DFT results

Calculations on CdZn2TeO6 [No. 146] with DFT (PBEsol) yield an atomic volume of 11.6 Å^3/atom.
Calculations on SiGe [R-3m] (+1% biaxial strain in the (11-20) plane) with DFT (PBEsol) yield an atomic volume of 21.7 Å^3/atom.
With r2SCAN+SOC, we obtain for Al2Ga2As3Sb [No. 35] an atomic volume of 24.3 Å^3/atom.
With PET-OMat-S (machine-learned potential), we obtain for beta′-AlTiNi2 an atomic volume of 12.7 Å^3/atom.
With HISS+SOC, we obtain for Ga4PNSb2 [No. 25] an atomic volume of 21.1 Å^3/atom.
With r2SCAN meta-GGA, we obtain for ZnCo2Nb [No. 225] an atomic volume of 12.7 Å^3/atom.
With r2SCAN meta-GGA, we obtain for ZnGaScO4 [No. 160] (ε_biax = +1.5% in the (0001) plane) an atomic volume of 11.4 Å^3/atom.
Calculations on CdSiPBi [No. 24] (+1.2% uniaxial strain parallel to [010]) with r2SCAN+D4 yield an atomic volume of 26.4 Å^3/atom.
Calculations on LaAcK2O4 [No. 10] with MACE-MPA-0 (machine-learned potential) yield an atomic volume of 20.0 Å^3/atom.
Calculations on CsLiH2 [R3m] with B3LYP yield an atomic volume of 20.1 Å^3/atom.
Calculations on InAuTe2 [No. 1] with r2SCAN+D3(BJ) yield an atomic volume of 30.7 Å^3/atom.
Calculations on W2ZrSi2 [No. 127] with r2SCAN+SOC yield an atomic volume of 15.6 Å^3/atom.
With HSEsol, we obtain for Ni4PdCr [No. 216] (remark: not the ground state) an atomic volume of 12.1 Å^3/atom.
With DFT (PBEsol), we obtain for TaNbV3 [Cm] an atomic volume of 14.9 Å^3/atom.
With r2SCAN-L, we obtain for TiGe2 [P6222] an atomic volume of 15.9 Å^3/atom. In the lab, TiGe2 (Fddd) shows a volume of 15.97 Å³/atom (diffraction).
With DFT-LDA, we obtain for HfPtSi [F-43m] an atomic volume of 18.0 Å^3/atom. In the lab, HfPtSi (Pnma) shows a volume of 15.91 Å³/atom (diffraction).
Calculations on ordered Ge0.5Si0.5O2 [No. 13] with DFT (PBEsol) yield an atomic volume of 8.5 Å^3/atom.
With r2SCAN meta-GGA, we obtain for GaAl3PAsSb2 [No. 38] an atomic volume of 25.3 Å^3/atom.
Calculations on hexagonal close-packed Ti (ε_biax = +2.4% in the (10-10) plane) with GFN1-xTB (tight binding) yield an atomic volume of 18.7 Å^3/atom. In experiments on unstrained Ti (P63/mmc), the volume is 17.66 Å³/atom (diffraction).
Calculations on YSH [No. 194] (ε_biax = -1% in the (11-20) plane) with SCAN+rVV10 yield an atomic volume of 14.8 Å^3/atom.
With MN15, we obtain for LiHSe [No. 9] (+1.6% uniaxial strain parallel to [001]) an atomic volume of 18.2 Å^3/atom.
Calculations on 3C-Ag (-1% uniaxial strain parallel to [110]) with SCC-DFTB (tight binding) yield an atomic volume of 19.2 Å^3/atom. Experiment gives unstrained Ag (Fm-3m) a volume of 17.06 Å³/atom (diffraction).
With PET-OMAD-S (machine-learned potential), we obtain for AuPdNb6 [No. 200] an atomic volume of 17.1 Å^3/atom.
With DFT-LDA, we obtain for CuBS2 [I-42d] (+0.5% uniaxial strain along [110]) an atomic volume of 13.5 Å^3/atom.
With PBEsol+U, we obtain for TiZn2O4 [No. 74] an atomic volume of 10.9 Å^3/atom. Experimentally, TiZn2O4 (P4322) has a volume of 10.81 Å³/atom (diffraction).
Calculations on InAuS2 [No. 31] with rev-vdW-DF2 yield an atomic volume of 25.2 Å^3/atom.
With HSEsol+SOC, we obtain for Pt3Cd [R-3m] an atomic volume of 15.5 Å^3/atom.
Calculations on CrB-type NbB [Cmcm] with SevenNet-0 (machine-learned potential) yield an atomic volume of 11.6 Å^3/atom. Experimentally, NbB (Cmcm) has a volume of 11.39 Å³/atom (diffraction).
With MS2, we obtain for AuMoNbTa [No. 216] an atomic volume of 17.0 Å^3/atom.
With DFT (PBEsol), we obtain for HfV2C2 [R-3m] an atomic volume of 11.4 Å^3/atom.
With DFT (PBEsol), we obtain for Al4Pt2Co [No. 166] (ε_biax = +2.4% in the (0001) plane) an atomic volume of 15.0 Å^3/atom.
With DFT (PBEsol), we obtain for ScCa2Se3 [No. 71] an atomic volume of 23.0 Å^3/atom.